Computed values

We ran MACE-MPA-0 (machine-learned potential) on the (110) surface of zircon-type ScAsO4 (I41/amd) (4.8 Å film) and found that its surface energy is 0.70 J/m².
We ran HSE06 on Ni7PdPt8 (I4/mmm) (middle pair) (remark: doubtful: the run may have ended in a false, metastable or unconverged electronic or spin state) and found that its density of states within about 0.4 eV of the Fermi level is 0.350 states/eV per atom, its spin polarisation near the Fermi level is -31.82 %, its net spin moment of the cell is 23.6 μB and its largest spin moment on one atom is 1.426 μB.
We ran HSE12s on CoRuY2 (Fm-3m, #225) and found that its theoretical band gap is 0.00 eV.
When a Ni_Co center in CoRh2Sb (I4/mmm, #139) (substitution level 1/8) is calculated with PBEsol+DMFT, the largest lasting moment of a d shell in the paramagnet is 1.727 μB and the largest instantaneous moment of a d shell is 1.912 μB.
When a Pt_Sn center in TiSn2O4 (P42/mbc, #135) (substitution level 1/8) is calculated with HSE06 (remark: doubtful), the theoretical widest gap near the Fermi level is 1.293 eV. Experimentally, undoped TiSn2O4 (P42/mbc) has a band gap of 1.5 eV (powder, surface photovoltage spectroscopy).
We ran PBEsol on M-gadolinium tantalate and found that its magnetic moment is 1.17 μB per atom. In the lab, GdTaO4 (C2/c) shows a saturation moment per atom of 1.147 μB (powder, saturating magnetisation at 2 K and 9 T).
When Ga2CuInO4(11-20) surface (P-6m2, #187) (d_slab = 7.5 Å) is calculated with SevenNet-0 (machine-learned potential), the surface energy is 0.68 J/m².
When the (100) surface of Ca2Mg5Y (I4/mmm) (5.3 Å film) is calculated with HSE06, the theoretical band gap is 0.00 eV.
We ran PET-OMat-S (machine-learned potential) on InAg2Mg (Fm-3m, #225) and found that its formation energy is -0.16 eV per atom.
We ran LDA on a neutral S interstitial in RbAlS2 (C2) (32-atom cell, from the pure elements) (remark: doubtful: it includes the strain energy of another functional's geometry) and found that its formation energy is 0.06 eV.
When a Ga_In center (11-fold site) in In4Ni2Sc3 (P-6, #174) (substitution level 1/12) is calculated with PBEsol, the density of states within about 0.4 eV of the Fermi level is 0.425 states/eV per atom.
When VNb2S6 (Cm, #8) is calculated with r²SCAN+D3(BJ), the volume is 19.0 Å³ per atom.
When Ag substituting for Rh (next to 1 Co and 6 La) in La6Rh2CoPt (R3) (1 in 8) is calculated with LDA (remark: doubtful: it includes the strain energy of another functional's geometry), the substitution energy is 1.53 eV.
When a Mo_Ti center in V3Ti2ZrC6 (C2/m, #12) (substitution level 1/4) is calculated with r²SCAN+rVV10, the density of states within about 0.4 eV of the Fermi level is 0.412 states/eV per atom.
When AuRuTa (I4mm, #107) is calculated with PBEsol, the lowest optical phonon at the zone centre (negative if imaginary) is 118.3 cm⁻¹.
We ran r2SCAN on Rb substituting for Ra in RaAs3 (C2/m) (1 in 8) and found that its lattice constant a is 10.49 Å, its lattice constant b is 7.847 Å, its lattice constant c is 6.299 Å, its mean distance from the doped site to its 10 nearest neighbours is 3.625 Å and its change in volume per atom is 0.022 %.
We ran HSE06+D3 on In3Ga3SSe5 (Cm) and found that its theoretical band gap is 1.58 eV.
When a Bi_Ti center in n = 2 Ruddlesden–Popper Ti2Sr3O7 (substitution level 1/8) is calculated with PBEsol (remark: doubtful), the substitution energy is 8.61 eV.
We ran r2SCAN on Zr3Hf2N4(10-11) surface (P-3m1, #164) (d_slab = 10.9 Å) and found that its density of states within about 0.2 eV of the Fermi level is 0.409 states/eV per atom.
When a sheet of Sn4GeS5Se5 (Cm) (1 layer) is calculated with rVV10 (remark: doubtful), the ionization energy is 6.43 eV.
We ran PBEsol on a Pd_Ni center in Ni4YCaSi4 (Cmmm, #65) (substitution level 1/12) and found that its density of states within about 0.4 eV of the Fermi level is 0.620 states/eV per atom.
We ran HSE06 on a Pb_Al center (site 2 of 3) in Al6Cu6Ti (C2/m, #12) (substitution level 1/12) (remark: doubtful: it includes the strain energy of another functional's geometry) and found that its substitution energy is 1.67 eV.
We ran optB86b-vdW on the (110) surface of CrNi5 (P4/mmm) (6.9 Å film) (remark: doubtful: it includes the strain energy of another functional's geometry) and found that its surface energy is 2.78 J/m².
We ran PET-MAD-S 1.6+D3(BJ) (machine-learned potential) on Mg3Cd3Se5Te (Cm, #8) and found that its shear modulus (Hill average) is 15.86 GPa, its Young's modulus (Hill average) is 42.83 GPa, its highest zone-centre vibration of the computed cell is 307.3 cm⁻¹, its Poisson's ratio (Hill average) is 0.350, its longitudinal speed of sound in a polycrystal is 3.869 km/s and its transverse speed of sound in a polycrystal is 1.860 km/s.